| crystal | symmetry | system | method | remark | result | experimental value |
|---|---|---|---|---|---|---|
| SrCaZr2O6 | P4/mmm | - | DFT-PBEsol | - | electron effective mass 0.49 electron masses | - |
| BC2As | Pmm2 | +2% biaxial strain in the (100) plane, other dimensions held | DFT-PBEsol | - | lowest optical phonon at the zone centre (negative if imaginary) 342.0 cm⁻¹ | - |
| Ag2GaAlS4 | Fmm2 | - | DFT-PBEsol | - | calculated band gap 0.95 eV | - |
| Ba3ZrTi2O9 | Cmmm | - | PW91 | doubtful: the result may have an error that comes from the set-up or the analysis | electron effective mass 0.63 electron masses | - |
| Pb2In | I4/mmm | - | PBE+D3(BJ) | without LO-TO splitting | highest zone-center phonon 83 cm⁻¹ | - |
| TiSi2O6 | C2 | +1.5% biaxial strain in the (001) plane, other dimensions held | DFT-PBE | - | mean distance to the nearest neighbour 1.654 Å; shortest distance from Ti to its first shell of neighbours 1.816 Å; longest distance from Ti to its first shell of neighbours 1.819 Å | - |
| Ga6N5P | P-6m2 | - | HSE06@PBE | - | calculated band gap 0.98 eV | - |
| KCo2Hg9 | P6/mmm | - | DFT (LDA) | - | magnetic moment 0.20 μB per atom | - |
| Gd2Au2GaAs | P-6m2 | - | SevenNet-0 (machine-learned potential) | - | volume 22.1 Å³ per atom | - |
| CaY2Ta2O9 | I4/mmm | at 4 GPa | DFT-r2SCAN | - | volume 12.9 Å³ per atom | - |
| HfVN2F2 | Pm | +0.75% shear strain between [100] and [010] | RPBE | - | magnetic moment 0.17 μB per atom | - |
| NbMnSi | P-62m | -1.5% biaxial strain in the (0001) plane | PET-OMat-S (machine-learned potential) | - | energy relative to the unstrained cell 3.183 meV/atom; mean in-plane stress, positive in tension -2.250 GPa | - |
| RuFe2Pt | P4/mmm | - | SCAN | not the ground state | density of states within about 0.2 eV of the Fermi level 1.229 states/eV per atom; mean Fermi velocity 2.586 10⁵ m/s; spin polarisation near the Fermi level -20.61 %; largest spin moment on one atom 3.217 μB | - |
| NaScI4 | - | sheet | LDA (VWN) | - | calculated band gap 1.46 eV | - |
| WMoO6 | P4/mmm | at 2.5 GPa | DFT-PBE | doubtful | density of states within about 0.2 eV of the Fermi level 0.082 states/eV per atom | - |
| SnGeO4 | Cmmm | +1.5% biaxial strain in the (010) plane | rigid-ion Morse (force field) | - | volume 10.9 Å³ per atom | - |
| WC-type WN | - | - | PW91 | - | volume 10.4 Å³ per atom | volume = 10.23 Å³/atom (diffraction) |
| RbNiCl3 | P63/mmc | -0.75% biaxial strain in the (0001) plane | DFT-PBE | - | lattice constant a 7.058 Å; lattice constant c 5.989 Å; density 3.220 g/cm³; mean distance to the nearest neighbour 2.636 Å; shortest distance from Ni to its first shell of neighbours 2.412 Å; longest distance from Ni to its first shell of neighbours 2.412 Å | unstrained RbNiCl3 (P63/mmc): a = 6.955, c = 5.906 Å (diffraction) |
| NbWSe3Te | P3m1 | - | rev-vdW-DF2 | - | volume 22.3 Å³ per atom | - |
| Fe5Ni3 | Cmmm | - | EAM (force field) | doubtful: it relaxed to a cell whose proportions differ from the given one's by over 8% | bulk modulus 151 GPa | - |
| WMoS2Te2 | P-6m2 | - | DFT (LDA) | - | volume 20.4 Å³ per atom | - |
| Li4Fe2OF8 | Cc | - | DFT-r2SCAN | - | largest spin moment on one atom 4.180 μB | - |
| SnSiO4 | C2/m | -2% biaxial strain in the (100) plane | MACE-MPA-0 (machine-learned potential) | - | volume 20.1 Å³ per atom | - |
| TaVS5 | P2/m | at 6 GPa | DFT-PBEsol | - | volume 17.5 Å³ per atom | - |